[r2SCAN] LuRuSn [P4/nmm, #129]: phonon-limited in-plane resistivity ρab at room temperature = 27.79 μΩ-cm, e-ph resistivity at room temperature (I ∥ c) = 50.16 μΩ-cm, electron-phonon coupling strength λ = 0.346, electronic mean free path at room temperature = 5.914 nm
[SevenNet-l3i5 (machine-learned potential)] CuAl [Amm2]: V/N = 15.0 Å³ per atom [experiment: CuAl (C2/m): volume 14.03 Å³/atom (diffraction)]
[PET-OMAD-S (machine-learned potential)] Ba2SrAs2 [P-3m1, #164] (remark: without LO-TO splitting): ω_max(Γ) = 144 cm-1
[r2SCAN] HfAu [P4/mmm, #123]: phonon-limited in-plane resistivity ρab at room temperature = 23.63 μΩ-cm, e-ph resistivity at room temperature (I ∥ c) = 28.71 μΩ-cm, electron-phonon coupling strength λ = 0.950, electronic mean free path at room temperature = 2.987 nm
[r2SCAN] Li4HgN2 [R-3m, #166]: crystallographic density Dx = 5.545 g/cm3, average nearest-neighbor distance = 2.041 Å, a-axis length = 3.594 Å, length of lattice vector c = 20.59 Å, mean distance d_avg of the 2 nearest atoms from the Hg site = 2.093 Å
[HSE06] B4N2PAs [R3m, #160], -0.5% uniaxial strain along [0001]: mean ε_trans = 0.072 %
[r2SCAN0] Au4Sn2Se3STe2 [P1, #1]: V/N = 29.3 Å³ per atom
[PBEsol] ZrTa3Al2C2 [P3m1, #156]: V/N = 14.7 Å³ per atom
[HSE12s] MgRhCuGa [F-43m, #216]: lowest ω_opt(Γ) (< 0 if imaginary) = 120.6 cm-1
[DSH] AuBi3O6 [P2/m, #10]: calculated lowest direct bandgap = 3.011 eV
[LDA] CsAuZnSe2 [Cmme, #67] (remark: doubtful: it includes the strain energy of another functional's geometry): heat of formation = -0.69 eV per atom
[HSE06] Cu2AuIn2 [P3m1], on the lattice of Ni2AuIn2: DOS within ~0.2 eV of EF = 0.222 states/eV per atom
[HSEsol] AuSi [Immm, #71]: calculated band gap = 0.00 eV
[PET-MAD-S 1.6 (machine-learned potential)] Ca2NF [Fd-3m]: V/N = 15.4 Å³ per atom
[r2SCAN-L] YZr3 [P4/mmm, #123]: DOS within ~0.2 eV of EF = 1.427 states/eV per atom, avg. Fermi velocity vF = 2.589 10⁵ m/s
[PET-MAD-S 1.6 (machine-learned potential)] BaSrMgB2S6 [Cm, #8], -1% biaxial strain in the (100) plane: V/N = 21.6 Å³ per atom